Simulation summary

r2SCAN predicts that intermetallic Mg5Ag5Zn2 [C2/m] has a lattice constant a of 7.953 Å, a unit-cell edge length b of 4.576 Å and a cell parameter along the c axis of 12.21 Å.
r2SCAN gives a Te_{Se} center (next to 1 Ag) in CaLaAgSe3 (calcium lanthanum silver selenide) [P2_1/m] (1 in 12) a lattice constant a of 8.566 Å, a unit-cell edge length b of 4.203 Å, a cell parameter along the c axis of 9.400 Å, a d_avg (doped site to nearest atom) of 2.792 Å and a lattice volume change on a per-atom basis of 1.781 %.
PBEsol gives Sn substituting for Ga (9-fold site) in Gd4PdGa12 [Im-3m] (1 in 24) a lattice constant a of 8.581 Å, a mean dopant–neighbour distance over the 9 closest atoms of 2.963 Å and a lattice volume change on a per-atom basis of 1.523 %.
HSE06 gives RbTlI2 [R3m] a lattice constant a of 5.040 Å, a cell parameter along the c axis of 26.37 Å, a crystallographic density D_x of 4.670 g/cm^3, a ⟨d_NN⟩ of 3.608 Å and a minimum nearest-neighbour distance of 3.571 Å.
PBEsol predicts that H4Mn2P2SO9 [P1] (close pair) (remark: not the ground state) has a lattice constant a of 6.872 Å, a unit-cell edge length b of 7.747 Å, a cell parameter along the c axis of 8.053 Å and a shortest S···S pair distance d_min of 3.150 Å.
r2SCAN gives intermetallic MgLa2Cu3Zn4 [P-4m2] a lattice constant a of 4.183 Å and a cell parameter along the c axis of 10.97 Å.
r2SCAN gives a Hf_{Sc} center (site 3 of 3) in Y2Sc3In2N7 (yttrium scandium indium nitride) [R3m] (1 in 9) a lattice constant a of 3.309 Å, a cell parameter along the c axis of 56.03 Å, a mean dopant–neighbour distance over the 6 closest atoms of 2.243 Å and a lattice volume change on a per-atom basis of 0.008 %.
r2SCAN gives As substituting for Ge (site 2 of 3) in YMn6Ge6 [P6/mmm] (5.56% As) a lattice constant a of 5.176 Å, a cell parameter along the c axis of 8.155 Å, a mean dopant–neighbour distance over the 6 closest atoms of 2.494 Å and a lattice volume change on a per-atom basis of 0.093 %.
r2SCAN gives Ag2HgSiS2Se2 [C2] a lattice constant a of 13.00 Å, a unit-cell edge length b of 5.688 Å and a cell parameter along the c axis of 5.725 Å.
PBEsol gives an As_{Se} center (next to 1 Ga and 3 V) in V3CoGaSe8 (vanadium cobalt gallium selenide) [R3m] (1 in 16) a lattice constant a of 7.032 Å, a cell parameter along the c axis of 17.20 Å, a mean dopant–neighbour distance over the 4 closest atoms of 2.519 Å and a lattice volume change on a per-atom basis of 0.211 %.
r2SCAN predicts that a Sn_{Ta} center in cubic perovskite KTaO3 (1 in 8) has a lattice constant a of 4.003 Å, a mean dopant–neighbour distance over the 6 closest atoms of 2.056 Å and a lattice volume change on a per-atom basis of 0.929 %.
r2SCAN predicts that a Mg_{Ag} center (next to 10 Ag and 2 Sn) in intermetallic Ag5Sn [R32] (1 in 20) has a lattice constant a of 5.122 Å, a cell parameter along the c axis of 14.48 Å, a mean dopant–neighbour distance over the 12 closest atoms of 2.960 Å and a lattice volume change on a per-atom basis of 0.423 %.
r2SCAN gives Sr substituting for La (3-fold site) in La5Pt2Sn [Fmmm] (1 in 20) a lattice constant a of 11.73 Å, a unit-cell edge length b of 11.67 Å, a cell parameter along the c axis of 14.04 Å, a mean dopant–neighbour distance over the 3 closest atoms of 3.239 Å and a lattice volume change on a per-atom basis of 0.499 %.
r2SCAN predicts that Au substituting for Pd in SrPd4Bi2 [I4/mcm] (12.5% Au) has a lattice constant a of 8.437 Å, a cell parameter along the c axis of 8.765 Å, a mean dopant–neighbour distance over the 11 closest atoms of 3.049 Å and a lattice volume change on a per-atom basis of 2.092 %.
r2SCAN predicts that In2GaN3 (indium gallium nitride) [P31m] has a lattice constant a of 5.935 Å and a cell parameter along the c axis of 5.562 Å.
r2SCAN predicts that intermetallic Y2ZrRh3 [P-3m1] has a lattice constant a of 4.742 Å, a cell parameter along the c axis of 5.911 Å, a crystallographic density D_x of 8.333 g/cm^3, a ⟨d_NN⟩ of 2.841 Å and a minimum nearest-neighbour distance of 2.819 Å.
r2SCAN predicts that intermetallic Ti6TaIn5 [Cmmm] has a lattice constant a of 4.321 Å, a unit-cell edge length b of 13.17 Å, a cell parameter along the c axis of 7.890 Å, a crystallographic density D_x of 7.709 g/cm^3, a ⟨d_NN⟩ of 2.894 Å and a minimum nearest-neighbour distance of 2.857 Å.
r2SCAN predicts that a S_{O} center (next to 1 Ga and 1 Ta) in langasite-type Ca3Ga3Si2TaO14 (1 in 28) has a lattice constant a of 8.173 Å, a cell parameter along the c axis of 5.042 Å, a mean dopant–neighbour distance over the 2 closest atoms of 2.338 Å and a lattice volume change on a per-atom basis of 3.315 %.
r2SCAN gives a Ti_{La} center in Ba2LaRuO6 (barium lanthanum ruthenium oxide) [R-3] (1 in 4) (remark: not the ground state) a lattice constant a of 6.002 Å, a cell parameter along the c axis of 14.62 Å, a mean dopant–neighbour distance over the 6 closest atoms of 2.101 Å and a lattice volume change on a per-atom basis of -3.117 %.
r2SCAN predicts that a Cu_{Al} center (11-fold site) in δ-Pd2Al3 (16.7% Cu) has a lattice constant a of 4.185 Å, a cell parameter along the c axis of 5.175 Å, a mean dopant–neighbour distance over the 11 closest atoms of 2.744 Å and a lattice volume change on a per-atom basis of -1.222 %.
r2SCAN predicts that a Bi_{Si} center in cubic CaSiO3 perovskite (1 in 8) has a lattice constant a of 3.676 Å, a mean dopant–neighbour distance over the 6 closest atoms of 2.041 Å and a lattice volume change on a per-atom basis of 9.103 %.
PBEsol gives spinel Yb2FeS4 a lattice constant a of 10.67 Å. Experimentally, it has a = 10.84 Å (spinel).
r2SCAN gives intermetallic La2Pd2Pb [P4/mbm] a lattice constant a of 8.038 Å and a cell parameter along the c axis of 3.917 Å. In the lab, it shows a = 7.951, c = 3.934 Å (diffraction).
PBEsol gives Zr substituting for Ag (site 1 of 2) in 4H-Ag [P63/mmc] (1 in 36) a lattice constant a of 2.878 Å, a cell parameter along the c axis of 9.377 Å, a mean dopant–neighbour distance over the 12 closest atoms of 2.891 Å and a lattice volume change on a per-atom basis of 0.728 %.
r2SCAN predicts that Pb3Ti2SnO9 (lead titanium tin oxide) [Pmm2] has a lattice constant a of 3.967 Å, a unit-cell edge length b of 11.83 Å and a cell parameter along the c axis of 4.192 Å.
r2SCAN gives Mg substituting for In (site 2 of 5) in In5GaP3As3 [Pm] (1 in 10) a lattice constant a of 7.251 Å, a unit-cell edge length b of 4.148 Å, a cell parameter along the c axis of 10.34 Å, a mean dopant–neighbour distance over the 4 closest atoms of 2.552 Å and a lattice volume change on a per-atom basis of -0.754 %.
PBEsol predicts that a Sr_{Tb} center in Ba3Tb2O5Cl2 [I4/mmm] (1 in 4) has a lattice constant a of 4.422 Å, a cell parameter along the c axis of 24.76 Å, a mean dopant–neighbour distance over the 5 closest atoms of 2.328 Å and a lattice volume change on a per-atom basis of 1.190 %.
r2SCAN+D3(BJ) predicts that Pt2S2SeTe [P3m1] has a lattice constant a of 3.709 Å and a cell parameter along the c axis of 20.99 Å.
HSE06 gives CaC2N2S2 [P-1] a lattice constant a of 5.900 Å, a unit-cell edge length b of 5.900 Å and a cell parameter along the c axis of 7.829 Å.
r2SCAN predicts that a Zr_{Y} center in CrB-type YSi (1 in 16) has a lattice constant a of 4.256 Å, a unit-cell edge length b of 10.52 Å, a cell parameter along the c axis of 3.832 Å, a mean dopant–neighbour distance over the 7 closest atoms of 2.932 Å and a lattice volume change on a per-atom basis of -1.328 %.
r2SCAN predicts that a Na_{Cu} center in chalcopyrite CuGaSe2 (1 in 8) has a lattice constant a of 5.673 Å, a cell parameter along the c axis of 11.12 Å, a mean dopant–neighbour distance over the 4 closest atoms of 2.655 Å and a lattice volume change on a per-atom basis of 2.497 %.
r2SCAN predicts that an I_{Te} center in Na3TeH [P6_3/mmc] (1 in 6) has a lattice constant a of 6.705 Å, a cell parameter along the c axis of 5.615 Å, a mean dopant–neighbour distance over the 12 closest atoms of 3.484 Å and a lattice volume change on a per-atom basis of 3.666 %.